TmPt2 in Fd-3m by BEEF-vdW -> atomic volume 18.9 Å3/atom [experiment: volume 17.97 Å³/atom (diffraction)]